First-principles data

We ran LDA on AlBN$_{2}$ (P3m1) (biaxial ε$_{∥}$ = +1%, (0001) plane) and found that its V/N is 8.1 Å³/atom.
When InGd$_{2}$ (P6$_{3}$/mmc) is calculated with HSE06, the average DOS within approximately ±0.4 eV of the Fermi level is 0.704 states/eV per atom, the spin polarisation of the electronic states near the Fermi level is 42.45 % and the largest local spin magnetic moment μ$_{spin}$ is 7.469 μ_B.
When NbZrSc$_{2}$Ge$_{2}$ (P$\bar{4}$m2) is calculated with MACE-MPA-0 (machine-learned potential), the Voigt–Reuss–Hill shear modulus is 42.83 GPa, the VRH Young's modulus is 112.5 GPa, the elastic stiffness coefficient c$_{11}$ is 142.2 GPa, the elastic stiffness coefficient c$_{12}$ is 121.4 GPa, the elastic stiffness coefficient c$_{13}$ is 54.15 GPa and the elastic stiffness coefficient c$_{33}$ is 163.4 GPa.
We ran r2SCAN on manganese disulfide (MnS$_{2}$) (R$\bar{3}$m) and found that its net magnetic moment μ is 1.00 Bohr magnetons per atom.
We ran HSE06 on δ-SnAu (+1% [1$\bar{1}$00] uniaxial strain) and found that its minimum optical phonon frequency ω$_{min}$ at the Γ point (imaginary modes negative) is 51.68 cm⁻¹.
When Cd4SeTe3 (Pm) (-0.5% biaxial strain in the (001) plane) is calculated with HSE06, the lattice parameter a is 7.433 Å, the lattice constant b is 4.542 Å, the c is 7.945 Å, the mass density is 5.644 g/cm^3, the mean NN distance is 2.749 Å and the minimum first-shell distance around Te is 2.809 Å.
We ran r2SCAN on AuScY (I4mm) and found that its mass density is 7.545 g/cm^3, its mean NN distance is 2.947 Å, its lattice parameter a is 3.446 Å, its c is 12.26 Å and its mean bond length between the Au site and its 12 nearest neighbours is 3.148 Å.
We ran r2SCAN on Lu$_{3}$MgO (Pm$\bar{3}$m) (cell parameters taken from MgLa$_{3}$O) and found that its mean NN distance is 2.774 Å and its mean bond length between the Lu site and its 2 nearest neighbours is 2.562 Å.
When NiPdAg2O4 (P2/m) is calculated with PBEsol, the ΔH$_{f}$ is -0.44 eV/atom.
We ran LAK on B2 VRu (Pm-3m) (+1.5% uniaxial strain along [111]) and found that its average DOS within approximately ±0.2 eV of the Fermi level is 1.563 states/eV per atom, its average v$_{F}$ is 3.046 10⁵ m/s, its energy difference ΔE with respect to the unstrained lattice is 2.214 meV per atom and its stress along the uniaxial loading direction (positive for tension) is 3.648 GPa.
When Cd$_{2}$MgS$_{3}$ (I$\bar{4}$m2) is calculated with revPBE0, the calculated band-gap energy is 3.55 eV.
When W2RhCo (I4/mmm) is calculated with PBEsol, the bulk resistivity × MFP, directional mean is 7.736 10⁻¹⁶ Ω m², the resistivity–mean free path product in the basal plane is 7.452 10⁻¹⁶ Ω m², the ρ × λ parallel to the c axis is 8.373 10⁻¹⁶ Ω m² and the ν$_{H}$ is 0.298.
When ZnBaH$_{2}$O$_{2}$At$_{2}$ (Cm) is calculated with PBEsol (remark: without LO-TO splitting), the top zone-centre optical mode is 3575 cm⁻¹.
When MnNaSb (P4/nmm) ([100] axis strained by -1.5%, remaining dimensions unchanged) is calculated with r2SCAN, the max. Γ phonon freq. (computed cell) is 211.1 cm⁻¹, the largest local spin magnetic moment μ$_{spin}$ is 4.381 μ_B, the energy difference ΔE with respect to the unstrained lattice is 1.250 meV per atom and the stress along the uniaxial loading direction (positive for tension) is -1.004 GPa. Experimentally, unstrained MnNaSb (P4/nmm) has an ordered moment of 4.08 μB (powder, for Mn, 24 K, neutron diffraction).
When Sr2SiO4 (I4/mmm) is calculated with SevenNet-l3i5 (machine-learned potential), the bulk modulus K is 130 GPa.
When Al$_{2}$SrP$_{2}$ (P6$_{3}$/mmc) is calculated with PBEsol (remark: without LO-TO splitting), the top zone-centre optical mode is 431 cm⁻¹.
We ran r²SCAN+rVV10 on stannous oxide (SnO) (Pca2$_{1}$) (under 4 GPa pressure) (remark: doubtful: the cell's symmetry or starting geometry may have kept it from a lower structure; without LO-TO splitting) and found that its top zone-centre optical mode is 491 cm⁻¹.
When GaAlNAs (Pmn21) is calculated with PBEsol, the mass density is 4.800 g/cm^3, the mean NN distance is 2.048 Å, the lattice parameter a is 3.519 Å, the lattice constant b is 6.359 Å, the c is 5.740 Å and the mean bond length between the As site and its 4 nearest neighbours is 2.402 Å.
We ran r²SCAN+rVV10 on ordered Hf$_{0.5}$Ti$_{0.5}$Te$_{3}$ (Pm) and found that its V/N is 28.3 Å³/atom.
When Ni$_{3}$Ti$_{2}$ZrSi$_{3}$ (P3m1) (cell parameters taken from ZrTi$_{2}$Pt$_{3}$Si$_{3}$) is calculated with PBEsol, the minimum optical phonon frequency ω$_{min}$ at the Γ point (imaginary modes negative) is 98.09 cm⁻¹.
We ran HISS on yttrium monosilicide (YSi) (Cmcm) (cell parameters taken from LuSi) (remark: without LO-TO splitting) and found that its top zone-centre optical mode is 402 cm⁻¹.
When As$_{2}$SSe$_{2}$ (R$\bar{3}$m) is calculated with r²SCAN+D3(BJ), the directional harmonic mean hole mass ⟨1/m$_{h}$*⟩⁻¹ is 0.456 m0.
We ran PBEsol on Ga$_{2}$InP$_{3}$ (I$\bar{4}$m2) (biaxial ε$_{∥}$ = +1.5%, (001) plane) and found that its energy difference ΔE with respect to the unstrained lattice is 3.229 meV per atom and its average in-plane normal stress (+ tensile, − compressive) is 1.697 GPa.
We ran HSE06 on Al$_{3}$Pd$_{2}$Y (P6/mmm) (biaxial ε$_{∥}$ = +1.5%, (10$\bar{1}$0) plane) and found that its V/N is 17.8 Å³/atom.